Benchmark for C10H6CuN4NiS4 (P42/mmc)

### Volume
| source | value | notes |
|---|---|---|
| expt. | 14.45 Å³/atom | 298 K, diffraction |
| r2SCAN+rVV10 | 14.23 Å³/atom | calculated |